crystal; symmetry; system; method; remark; result; experiment
YMgSeS; Cmcm, orthorhombic; -; r²SCAN; -; "mass per unit volume 4.16 g cm⁻³; signed distance to the hull of all other phases (positive above) 152 meV atom⁻¹; crystal binding energy relative to isolated atoms 4.55 eV atom⁻¹; Fermi-level density of states 0.30 per eV per atom"; -
(0001)-oriented Pd3RuO8 surface; R-3m, rhombohedral; -; r²SCAN; -; surface energy per unit area 1.04 J/m^2; -
CaLu4Hf3N8; R-3m, rhombohedral; -; r²SCAN; -; "lowest principal plasma energy 4.98 eV; intermediate principal plasma energy normalized to the largest 1; solar absorptivity of a planar surface 49 %; visible light transmittance of a film 10 nm thick 92 %; −ε_1/ε_2 at 633 nm 0.00; reflectivity at 633 nm 3 %"; -
ScSI; Pmmn, orthorhombic; -; r²SCAN; -; "shear modulus μ 13 GPa; E-modulus 32 GPa"; -
(ClF2)(AsF6); C2/c, monoclinic; (010) surface; r²SCAN+rVV10; -; surface energy per unit area 0.20 J/m^2; -
Rb3K3BaHfNb6O21; R3, rhombohedral; -; r²SCAN; without LO-TO splitting; maximum zone-center phonon frequency (no LO-TO splitting) 843 cm-1; -
Ba3Mg6Bi5Sb; P-3m1, trigonal; -; r²SCAN; -; net magnetization 0.00 μB/atom; -
NiGe(BO3)2; R-3, rhombohedral; -; r²SCAN+U; -; compression modulus 193 GPa; -
DySF; P4/nmm, tetragonal; -; an independent-particle absorption spectrum (r²SCAN+rVV10, shifted to HSE06's gap); 4f levels left out; "computed optical absorption edge minus bandgap 0.46 eV; birefringence at 589 nm 0.246; index of refraction at 589 nm 2.43"; -
hexagonal YGaO3; P63cm; temperature: 300; r²SCAN; -; c-axis lattice thermal conductivity at 300 K from the Boltzmann transport equation with r2SCAN 14.47 W/m-K; -
rhombohedral perovskite HgTiO3; R3c, rhombohedral; -; r²SCAN; -; net magnetization 0.00 μB/atom; -
NbV3O4(PO4)4; I4, tetragonal; temperature: 300; r²SCAN+U; -; "r2SCAN+U Boltzmann-transport lattice thermal conductivity κ_l along the highest-κ direction at 300 K 8.70 W/m-K; average lattice thermal conductivity of the isotopically pure crystal at 300 K (BTE, r2SCAN+U) 6.66 W/m-K; relative weight of four-phonon processes in the scattering of heat-conducting phonons at 300 K (r2SCAN+U Boltzmann transport) 10.3 %; phonon mean free path at 50% cumulative lattice thermal conductivity at 300 K (BTE, r2SCAN+U) 48.7 nm; κ_ph,a (300 K, r2SCAN+U BTE) 8.70 W/m-K; r2SCAN+U phonon thermal conductivity in the b direction at 300 K from the Boltzmann transport equation 8.70 W/m-K"; -
Bi6UO12; R-3; temperature: 900, bands: hse06, carriers: electrons, doping: 19; strained cells' levels (r²SCAN, without spin-orbit coupling); -; conduction-band deformation potential 0.9 eV; -
ZB GaAs; -; -; HSE06; -; "a-axis lattice thermal conductivity at 300 K (BTE, HSE06) 45.09 W/m-K; lattice thermal conductivity κ_b at 300 K from HSE06 BTE calculations 45.09 W/m-K; HSE06 lattice thermal conductivity κ_lat in the c direction at 300 K from the phonon Boltzmann equation 45.09 W/m-K; mean free path above which phonons carry half of the heat at 300 K (Boltzmann transport, HSE06) 213.3 nm; mean lattice contribution to the thermal conductivity at 300 K with all elements monoisotopic (Boltzmann equation, HSE06) 46.12 W/m-K; HSE06-BTE ratio of four-phonon to total scattering for heat-conducting modes at T = 300 K 10.0 %"; thermal conductivity = 0.45 W/(cm K) (zincblende), thermal conductivity = 46 W/(m K) (300 K)
kesterite-type Cu2ZnSiTe4; -; temperature: 300; r²SCAN; -; "maximum directional lattice thermal conductivity at 300 K from the Boltzmann transport equation with r2SCAN 7.74 W/m-K; isotopically pure average lattice thermal conductivity at 300 K (r2SCAN, BTE) 7.83 W/m-K; 4ph scattering rate Γ_4ph normalised by the total rate for heat-carrying modes at 300 K (BTE with r2SCAN force constants) 14.0 %; cutoff MFP giving half of the total lattice thermal conductivity at 300 K by the BTE with the r2SCAN meta-GGA 127.5 nm; κ_L along a at 300 K (BTE, r2SCAN) 7.74 W/m-K; lattice thermal conductivity along the b axis at 300 K (BTE, r2SCAN) 7.74 W/m-K"; -
ZnGeN2; P-4m2, tetragonal; -; r²SCAN; -; "shear modulus μ 104 GPa; E-modulus 263 GPa"; -
Ag2CdGeTe4; I-4, tetragonal; temperature: 600, bands: hse06, carriers: electrons, doping: 19; phonons at Γ and the response to a field (r²SCAN+rVV10); -; "ε_static as supplied to AMSET 13.9; effective polar optical phonon energy ħω_po 16 meV"; -
TiFeIrAl; F-43m, cubic; temperature: 300, bands: hse06, carriers: electrons, doping: 19; phonons at Γ and the response to a field (r²SCAN); -; "ε_static as supplied to AMSET 44.7; effective polar optical phonon energy ħω_po 44 meV"; -
(10-12)-oriented AlB2-type TiB2 surface; P6/mmm, hexagonal; -; r²SCAN; -; surface energy per unit area 3.87 J/m^2; -
EuTiO3; Pm-3m; -; r²SCAN; the magnetic order is undecided; "maximum magnetic moment on an individual atom 6.66 μB; volume magnetization μ_0M 0.00 T; ferromagnetic stabilization energy relative to the lowest competing magnetic order -4 meV per magnetic atom"; EuTiO3 (perovskite, slightly tetragonal at low temperature, I4/mcm): saturation moment per atom = 1.346 μB (powder, SQUID magnetometry)
ZnV2WO6; R3, rhombohedral; -; r²SCAN+U; -; "maximum magnetic moment on an individual atom 2.04 μB; volume magnetization μ_0M 0.00 T; ferromagnetic stabilization energy relative to the lowest competing magnetic order -3 meV per magnetic atom"; -
Al20Si4P15; Pmma; -; r²SCAN; -; "signed distance to the hull of all other phases (positive above) 49 meV atom⁻¹; crystal binding energy relative to isolated atoms 4.15 eV atom⁻¹; Fermi-level density of states 0.09 per eV per atom"; -
Sn5S; Pmma, orthorhombic; -; r²SCAN+rVV10; -; mean atomic volume 34.0 Å3/atom; -
Tb4As3; I-43d; -; r²SCAN+rVV10; -; "mass per unit volume 8.76 g cm⁻³; signed distance to the hull of all other phases (positive above) 83 meV atom⁻¹; Fermi-level density of states 0.91 per eV per atom"; -